Calculated properties

Compound; Symmetry; Case; Theory; Remark; Result; observed
HfW2C3; No. 164; -; SevenNet-l3i5 (machine-learned potential); -; "VRH shear modulus G 85.94 GPa; VRH-averaged elastic modulus E 236.9 GPa; stiffness matrix element C11 464.6 GPa; stiffness matrix element C12 256.4 GPa; stiffness matrix element C13 269.2 GPa; stiffness matrix element C33 404.9 GPa"; -
Ge8SSe3Te4; No. 166; -; r2SCAN+rVV10+SOC; doubtful: it includes the strain energy of another functional's geometry; heat of formation -0.07 eV atom⁻¹; -
Cu2HgPbS4; No. 121; 2 GPa; hybrid DFT (HSE06); -; lowest zone-centre optic mode frequency (negative when imaginary) 44.53 cm⁻¹; -
Ti5VNiPd; No. 25; (100) biaxial strain, ε = +3%; DFT-PBEsol; without LO-TO splitting; top zone-centre optical mode 317 cm⁻¹; -
γ′-Ni3Al; -; +2% axial strain in the [001] direction; LDA+SOC; -; "electronic density of states near the Fermi level (within about 0.2 eV) 1.058 states/eV per atom; highest spin moment of any atom 0.191 Bohr magnetons; maximum magnitude of the site-projected orbital moment 0.012 Bohr magnetons"; unstrained Ni3Al (cubic Cu3Au type (L1_2), Pm-3m): ordered moment = 0.075 μB (for Ni, magnetisation)
Na2BeGeSe3S; P1; +1.5% biaxial strain in the (001) plane; DFT-PBEsol; without LO-TO splitting; top zone-centre optical mode 539 cm⁻¹; -
MgPd2Cd3; No. 191; -; HSEsol; -; computed bandgap energy 0.00 eV; -
V2Ru2Co3Pt; Fmmm; -; DFT-PBEsol; -; mean atomic volume 12.1 A^3/atom; -
Nb4S7Se; No. 8; -; r2SCAN+D3(BJ); -; electronic density of states near the Fermi level (within about 0.4 eV) 0.632 states/eV per atom; -
CsRbLi2Zn2O4; C222; +1% uniaxial strain along [001]; r2SCAN+D3(BJ)-ATM; -; "E_strain 0.532 meV atom⁻¹; uniaxial stress σ (positive in tension) 1.184 GPa"; -
CsAgCdO2; No. 12; -; CAM-B3LYP; -; Debye temperature from elastic constants 156.2 K; -
Mo2IrNi; No. 123; -; DFT-PBEsol; -; bulk modulus B 300 GPa; -
In2Ga4AlP7; No. 44; +1% axial strain in the [100] direction; hybrid DFT (HSE06); -; computed bandgap energy 1.97 eV; -
LaCo2Ga2B; No. 123; under +1.12% shear between [100] and [001]; PET-OMat-S (machine-learned potential); -; "E_strain 0.463 meV atom⁻¹; shearing stress 0.853 GPa"; -
NdOs2Al2B; No. 123; -; DFT-PBEsol; doubtful; unit cell dimension c 5.523 Å; -
TaW4Nb; No. 35; -; DFT-PBEsol; -; "electronic density of states near the Fermi level (within about 0.2 eV) 0.492 states/eV per atom; VRH shear modulus G 112.3 GPa; VRH-averaged elastic modulus E 296.2 GPa; direction-averaged Drude plasma frequency 6.399 eV; directionally averaged resistivity–mean free path product 9.426 10⁻¹⁶ Ω m²; polycrystalline Poisson's ratio ν (Hill average) 0.319"; -